First-principles data

| Crystal | Space group | System | Functional | Remark | Result | observed |
|---|---|---|---|---|---|---|
| orthorhombic Sc6Ni2In | Immm | - | r²SCAN | - | rigidity modulus 32 GPa; Young modulus 85 GPa | - |
| hexagonal Np2Ir3Ge | P6_3/mmc | - | r²SCAN | - | atomic volume 17.9 Å3/atom | - |
| Lu3AlO6 | R-3 | - | r2SCAN (on a learned potential's structures, which DFT didn't relax again where its forces were small, with any size correction from that potential's own relaxations) | here with no correction for the supercell's size | interstitial Cu migration barrier along the lowest-energy path 1.503 eV | - |
| monoclinic Ni3O(OH)4 | C2/m | - | r2SCAN+U | the magnetic order is undecided | net magnetization 0.00 μB per atom | - |
| rhombohedral Sc2TeI2 | R-3m | - | r2SCAN+D4 | - | net magnetization 0.00 μB per atom | - |
| monoclinic NaScGe2O6 | C2/c | - | r²SCAN | - | density 4.13 g/cm3; energy relative to competing phases -29 meV per atom; atomization energy per atom 5.42 eV/atom | - |
| orthorhombic Sc5Ge2Te2 | Cmce | - | r²SCAN | - | lowest optical phonon frequency at Γ 65 cm-1; ω_max(Γ) without LO-TO splitting 249 cm-1 | - |
| orthorhombic Th2Zn2In | Cmmm | (130) surface plane | r²SCAN | - | work function 4.06 eV | - |
| monoclinic scandium disilicate | P2_1/m | (011) surface plane | r2SCAN+rVV10 | - | surface formation energy 1.31 J/m² | - |
| triclinic BaGa2SiSe6 | P1 | - | HSE06 with spin-orbit coupling | - | calculated band gap 3.07 eV | BaGa2SiSe6 (alloy, R3): band gap 2.88 eV |
| monoclinic cadmium tetraphosphide | P2_1/c | - | r2SCAN+rVV10 | - | density 3.85 g/cm3; energy relative to competing phases -30 meV per atom; atomization energy per atom 3.24 eV/atom | density 3.9 g/cm³ (monoclinic) |
| monoclinic La7Ag8GaO16 | Cm | - | B3LYP | - | ΔHf -2.28 eV/atom | - |